DFT-PBEsol gives BeMg2Zn2Te5 [No. 160] (-1.2% [1-100] uniaxial strain) a c-axis lattice parameter of 53.82 Å, a ρ of 4.800 g/cm3, a ⟨dNN⟩ of 2.605 Å, a min. Te–1NN distance of 2.423 Å, a longest Te bond length in the first coordination shell of 2.783 Å and a mean ε_trans of 0.349 %. DFT-r2SCAN predicts that NiCu3In2 [No. 164] (+2.4% equibiaxial strain in (10-10)) has a c-axis lattice parameter of 5.549 Å, a ρ of 9.052 g/cm3, a ⟨dNN⟩ of 2.622 Å, a min. In–1NN distance of 2.624 Å, a longest In bond length in the first coordination shell of 3.228 Å and a (10-10) out-of-plane strain of -2.542 %. DFT-r2SCAN gives AgSnGaF6 [No. 143] (-1.5% equibiaxial strain in (0001)) (remark: doubtful: two programs disagree under PBEsol) a c-axis lattice parameter of 4.616 Å, a ⟨dNN⟩ of 2.010 Å, a min. Ag–1NN distance of 2.507 Å and a longest Ag bond length in the first coordination shell of 2.537 Å. DFT-r2SCAN predicts that LuNi2Si2 [No. 139] (-1% [100] uniaxial strain) has a c-axis lattice parameter of 9.486 Å, a ρ of 8.159 g/cm3, a ⟨dNN⟩ of 2.407 Å, a min. Lu–1NN distance of 2.980 Å, a longest Lu bond length in the first coordination shell of 3.073 Å and a mean ε_trans of 0.260 %. DFT-r2SCAN gives Mg3AgGa2Al3 [No. 189] (remark: doubtful: two programs disagree under PBEsol) a c-axis lattice parameter of 4.128 Å. DFT-HSE06 predicts that Al2B3N5 [No. 119] (-1% equibiaxial strain in (100)) has a c-axis lattice parameter of 19.85 Å, a ρ of 3.528 g/cm3, a ⟨dNN⟩ of 1.665 Å, a min. Al–1NN distance of 1.802 Å, a longest Al bond length in the first coordination shell of 1.817 Å and a (100) out-of-plane strain of 0.338 %. DFT-r2SCAN gives CsKWO2F4 [No. 8] (remark: doubtful: two programs disagree under PBEsol) a c-axis lattice parameter of 4.974 Å. DFT-PBEsol gives Mn3Ge [No. 139] (+1% equibiaxial strain in (100)) (remark: not the ground state) a c-axis lattice parameter of 6.915 Å, a ρ of 8.502 g/cm3, a ⟨dNN⟩ of 2.502 Å, a min. Mn–1NN distance of 2.501 Å, a longest Mn bond length in the first coordination shell of 2.590 Å and a (100) out-of-plane strain of -1.270 %. In experiments on unstrained Mn3Ge (tetragonal D0_22 Heusler, I4/mmm), a = 3.816, c = 7.261 Å.